First-principles data

Formula  Symmetry  measured  Functional  Result
spinel Sn₃N₄  Fd-3m, No. 227  a = 9.037 Å (powder, neutron diffraction)  r²SCAN0  cell length a 8.953 Å
chalcopyrite CdGeAs₂  -  a = 5.943, c = 11.216 Å (298 K, X-ray diffraction)  LDA  cell length a 5.876 Å; c 11.224 Å
defect chalcopyrite CdGa2S4  I-4  a = 5.577, c = 10.08 Å (thiogallate)  vdW-DF-cx  cell length a 5.523 Å; c 10.179 Å
NaYbS₂  R-3m, No. 166  a = 3.904 Å (tabulated as the in-plane octahedron edge)  MS2  cell length a 3.939 Å; c 19.461 Å